| crystal | symmetry | system | functional | remark | resistivity ρ at 300 K [uOhm cm] | expt. |
|---|---|---|---|---|---|---|
| hexagonal BaZnGe | P-6m2, no. 187 | - | DFT (PBEsol) | doubtful | 126 | - |
| Zr2CS MAX phase | P6_3/mmc, no. 194 | +3% biaxial strain in the (10-10) plane, other dimensions held | DFT (PBEsol) | - | 17 | unstrained Zr2CS (211 MAX phase, hexagonal, P63/mmc): resistivity = 176 μΩ cm (ceramic, 99.2% dense, 293.15 K, four-probe) |
| ZrAgGa | C2/m | - | DFT (r2SCAN) | - | 41 | - |
| SrPdAg4 | F-43m | - | DFT (r2SCAN) | - | 22 | - |